First-principles data

compound  symmetry  case  expt.  theory  remark  result
RbLu2Br7  P21/m  -  -  DFT-PBE  -  magnetic moment 0.00 μB per atom
Rb2HgNiCl6  P-3m1, trigonal  -  -  r2SCAN+rVV10  -  atomic volume 26.6 Å³/atom
Sm2Tc2O6N  I41md  -  -  DFT (r2SCAN)  4f moments left out  magnetic moment 0.00 μB per atom
lithium tetrafluoroaurate (LiAuF4)  C2/c, monoclinic  -  -  DFT (r2SCAN)  -  volumetric mass density 6.04 g/cc; formation energy with respect to competing phases -92 meV atom⁻¹; E_coh 3.34 eV atom⁻¹
Au2InBi  P-6m2  -  -  DFT (r2SCAN)  -  magnetic moment 0.00 μB per atom
potassium tetrahydroborate (KBH4)  Fm-3m, cubic  -  -  hybrid DFT (HSE06)  -  calculated energy band gap 6.67 eV
NaNiInF6  P321, trigonal  -  -  r2SCAN+U  -  atomic volume 13.2 Å³/atom
GaCrSe3  P-3m1, trigonal  -  -  r2SCAN+rVV10 fit to orders, Monte Carlo  -  Curie temperature TC by total-energy mapping 284 K
RbMn4S4Cl  Cmmm, orthorhombic  -  -  DFT-PBE  -  formation energy from the elements -0.84 eV atom⁻¹
Ta2O2Cl5  C2/m, monoclinic  -  -  r2SCAN+rVV10  -  volumetric mass density 4.91 g/cc; formation energy with respect to competing phases 2 meV atom⁻¹; E_coh 5.33 eV atom⁻¹
YbPt  Pm-3m, cubic  -  -  DFT-PBE  -  largest atom-resolved magnetic moment 0.22 μ_B; magnetisation μ0M 0.06 T; magnitude of the spin polarization at the Fermi level 84 %; energy gain of the FM state over the most stable alternative spin configuration 2 meV per magnetic atom
stibnite (antimony sulfide)  Pnma, orthorhombic  -  band gap = 1.7 eV (orthorhombic stibnite, single crystal, optical absorption)  hybrid DFT (HSE06)  -  calculated energy band gap 1.90 eV
YBeBN  P4/nmm  -  -  DFT-PBE  -  atomic volume 11.0 Å³/atom
Cu2CrSnS4  I-42m, tetragonal  -  -  hybrid DFT (HSE06)  -  calculated energy band gap 0.65 eV
strontium hypophosphite (Sr(H2PO2)2)  C2/c, monoclinic  -  volume = 12.49 Å³/atom (293 K, diffraction)  r2SCAN+rVV10  -  atomic volume 12.0 Å³/atom
Tl3InS4  P-3m1, trigonal  -  -  r2SCAN with spin-orbit coupling  -  r2SCAN spin splitting at the valence band maximum 0.000 meV; valence-band-edge Rashba constant calculated with r²SCAN 0.00 eV Å; conduction-band-edge spin splitting calculated with r²SCAN 0.000 meV; Rashba parameter at the conduction band minimum (r2SCAN) 0.00 eV Å; ΔE_valley (VBM, r2SCAN) 0.000 meV
Y3IrPd2Tl3  P-62m  -  -  DFT (r2SCAN)  -  volumetric mass density 10.71 g/cc; E_coh 4.41 eV atom⁻¹; density of states at the Fermi level 0.79 per eV per atom
manganese(II) hexafluoroarsenate (Mn(AsF6)2)  I-42d, tetragonal  -  -  r2SCAN+U  -  calculated energy band gap 4.75 eV
Hf4CoNi  I422, tetragonal  NM calculation  -  DFT (r2SCAN)  -  volumetric mass density 12.96 g/cc; E_coh 6.05 eV atom⁻¹; density of states at the Fermi level 1.37 per eV per atom
AcBe2F7  R-3, rhombohedral  -  -  r2SCAN+rVV10  -  magnetic moment 0.00 μB per atom
Li2FeSi  F-43m  double counting: fixed, kelvin: 600  -  PBEsol+DMFT at 600 K with a fixed double counting, paramagnetic  -  calculated paramagnetic-phase band gap from dynamical mean-field theory 0.0 eV; m*/m_band (DMFT) 3.0; linear specific-heat coefficient γ (DMFT, per f.u.) 21.1 mJ/(mol K²); largest dynamically screened local magnetic moment along a single axis in the paramagnetic phase (DMFT) 1.5 μ_B; largest equal-time local moment ⟨m_z²⟩^(1/2) from dynamical mean-field theory (DMFT) 2.19 μ_B
CsNaTl2Be2F8  P3m1, trigonal  -  -  hybrid DFT (HSE06)  -  magnetic moment 0.00 μB per atom
LuNi4B  P6/mmm, hexagonal  -  -  DFT (r2SCAN)  -  rigidity modulus 86.6 GPa; elastic modulus 225 GPa
PbSn2Br2F4  C2/m, monoclinic  -  -  vdW-DF-cx  -  calculated energy band gap 2.57 eV
Ruddlesden–Popper Ca3Mn2O7  Cmc21, orthorhombic  -  volume = 11.10 Å³/atom (298 K, diffraction)  DFT (r2SCAN)  -  atomic volume 11.0 Å³/atom
Li5V3Te7O30  P1, triclinic  -  -  r2SCAN+U  -  K 66 GPa; rigidity modulus 29 GPa; elastic modulus 76 GPa
KMoO3  Pm-3m, cubic  -  -  r2SCAN+U  -  calculated energy band gap 0.00 eV
I  P3121  -  I (Cmce): volume = 41.15 Å³/atom (100 K, diffraction)  DFT-PBE  -  atomic volume 47.9 Å³/atom
LiBa4W2N7  P2/c, monoclinic  -  volume = 18.39 Å³/atom (diffraction)  r2SCAN+rVV10  -  atomic volume 18.2 Å³/atom
K2InH2(BH4)  P21/c, monoclinic  element: H  -  r2SCANh  -  average H binding energy 0.63 eV atom⁻¹; ΔV/V0 on H insertion (V0 = volume of the H-free host) 60.9 %; calculated electronic band gap of the fully H-deintercalated structure 0.00 eV
Mg2SnS4  Pmn21, orthorhombic  -  Mg2SnS4 (orthorhombic, Pnma): band gap = 2.05 eV (approximate)  DFT (r2SCAN)  -  calculated energy band gap 2.96 eV
NiICl  I4/m  -  -  r2SCAN+rVV10  -  largest atom-resolved magnetic moment 1.47 μ_B; magnetisation μ0M 0.00 T; energy gain of the FM state over the most stable alternative spin configuration -37 meV per magnetic atom